intermetallic Fe2Pt3Ni3 in Pmmm, neutral antisite platinum on the nickel sublattice (Pt(Ni)) (site 3 of 3), 32-atom cell, from the pure elements
functional: SOGGA
remark: doubtful: it includes the strain energy of another functional's geometry
E_f: -0.01 eV

intermetallic HfPtNiZn in I-4m2
functional: HSEsol
D(E) averaged from about 0.2 eV below to about 0.2 eV above EF: 0.208 states/eV per atom
average electron speed at the Fermi level: 2.669 10⁵ m/s

KIrF6 in R-3m, (11-20) surface, 7.6 Å film
functional: r²SCAN
electron affinity χ: 7.01 eV

intermetallic Ta3Mo2Rh in P4/mmm, tungsten at the molybdenum position (W(Mo)), 1 in 8
functional: LDA
D(E) averaged from about 0.4 eV below to about 0.4 eV above EF: 0.658 states/eV per atom

Z phase (TaCrN), (101) slab, 11.1 Å film
functional: PBEsol+DMFT
largest screened d-shell local moment in the paramagnetic phase: 0.764 μ_B
largest instantaneous d-shell moment m_inst: 2.249 μ_B
QP mass enhancement: 1.337

(100)-oriented LaRu2GeN surface in Cmcm, 7.9 Å film
functional: EV93
D(E) averaged from about 0.2 eV below to about 0.2 eV above EF: 0.750 states/eV per atom

CaCo2SiP in I4mm, iron at the cobalt position (Fe(Co)), 1 in 10
functional: r2SCAN+rVV10
substitution energy: 0.35 eV

Ca2AgZn4Ge3 (calcium silver zinc germanide) in P-4m2, neutral antisite zinc on the calcium sublattice (Zn(Ca)), 30-atom cell, from the pure elements
functional: r²SCAN
E_f: 2.93 eV

InGa2P3 (indium gallium phosphide) in Pm, arsenic at the phosphorus position (As(P)) (site 6 of 6), 1 in 12
functional: GGA-PBEsol
substitution energy: 0.20 eV

intermetallic In5Sn6 in C2/m
functional: MACE-MPA-0 (machine-learned potential)
remark: doubtful: it relaxed to a cell whose proportions differ from the given one's by over 8%
atomic volume: 28.5 A^3/atom

ScAgAs2 (scandium silver arsenide), (101)-oriented film, about 11 Å thick (on the ordered crystal's own axes), with Pd for the outermost Ag
functional: TASK
D(E) averaged from about 0.2 eV below to about 0.2 eV above EF: 0.409 states/eV per atom

Ag2Al2SSe3 in C2, phosphorus at the sulfur position (P(S)), 1 in 4
functional: HSE
computed width of the largest electronic gap close to EF: 1.327 eV
computed energy gap between occupied and unoccupied states: 1.092 eV
total spin moment per cell: 1 μ_B
maximum spin magnetic moment on a single atom: 0.266 μ_B

Hf4MoGe3 in I4/mcm, (101) surface, 9.3 Å film
functional: HSEsol
remark: doubtful: it includes the strain energy of another functional's geometry
surface energy γ: 2.12 J/m2

intermetallic Sc2ZrGa9 in P4/mmm, neutral antisite zirconium on the scandium sublattice (Zr(Sc)), 24-atom cell, from the pure elements
functional: SevenNet-0 (machine-learned potential)
E_f: 0.02 eV

(010)-oriented pyrite-type PdSe2 surface, 6.0 Å film
functional: PET-OMat-S (machine-learned potential)
surface energy γ: 0.20 J/m2

RbCrCl3 in C2/c, (110) surface, 12.0 Å film
functional: r2SCAN+rVV10
remark: not the ground state
electron affinity χ: 2.78 eV

intermetallic BaMg2AgGa in I4mm
functional: r²SCAN
atomic volume: 26.3 A^3/atom

LaCuHf2N4 in Cmcm, P substituting for N (next to 4 Hf), 1 in 16
functional: r²SCAN
remark: doubtful: two programs disagree under PBEsol
substitution energy: 1.82 eV

DyNi2P2 (dysprosium nickel phosphide) in I4/mmm
functional: WC
magnetic moment per atom: 0.95 μ_B/atom

MgTi3C (magnesium titanium carbide) in Pm-3m, indium at the magnesium position (In(Mg)), 1 in 8
functional: r²SCAN
substitution energy: -1.46 eV

Co3ZnGa2 in P4/mmm, Fe substituting for Co (next to 8 Ga), 1 in 12
functional: GGA-PBEsol
D(E) averaged from about 0.4 eV below to about 0.4 eV above EF: 0.744 states/eV per atom

Li3SrNb4O12 (lithium strontium niobium oxide) in Im-3, neutral oxygen vacancy (V(O)), 40-atom cell, from the pure elements
functional: r²SCAN
E_f: 6.53 eV

Sr4Pt2Pd in R-3m
functional: r2SCAN+SOC
D(E) averaged from about 0.4 eV below to about 0.4 eV above EF: 0.299 states/eV per atom

BaIrCu in C2/m, (100) surface, 21.2 Å film
functional: HSE
D(E) averaged from about 0.2 eV below to about 0.2 eV above EF: 0.210 states/eV per atom

cubic Ti2C, arsenic at the titanium position (As(Ti)), 1 in 32
functional: mBEEF
remark: doubtful: it includes the strain energy of another functional's geometry
substitution energy: 3.19 eV

BaMnP (barium manganese phosphide) in P4/nmm
functional: GGA-PBEsol
D(E) averaged from about 0.2 eV below to about 0.2 eV above EF: 0.658 states/eV per atom
spin polarization near the Fermi level: -27.08 %
GH: 16.75 GPa
VRH Young's modulus: 43.52 GPa
elastic constant C11: 103.3 GPa
elastic constant C12: 39.38 GPa

intermetallic NbW in Amm2
functional: HSE
computed electronic band gap: 0.00 eV

Rb2TcCl2I4 in C2/m
functional: LDA
remark: doubtful: it includes the strain energy of another functional's geometry
enthalpy of formation: -1.30 eV per atom

CuAg3V4O12 (copper silver vanadium oxide) in Immm
functional: GGA-PBEsol
remark: doubtful: the average over energy may be far from the value at the Fermi level itself, and can even change the other way
D(E) averaged from about 0.4 eV below to about 0.4 eV above EF: 0.377 states/eV per atom

UO2F2 in R-3m, two-dimensional crystal, 1 layer
functional: SOGGA
reciprocal of the direction-averaged inverse hole effective mass: 4.107 m_0

La2MoO6 in I41/acd, Ni substituting for Mo, 1 in 4
functional: HSE
computed width of the largest electronic gap close to EF: 2.245 eV
computed energy gap between occupied and unoccupied states: 1.373 eV
expt.: La2MoO6 (I41/acd): optical gap = 3.65 eV (at an unstated temperature, by reflection spectroscopy, on a powder)

intermetallic MnRuIr4 in P2/m
functional: PBEsol+DMFT
computed electronic band gap: 0.00 eV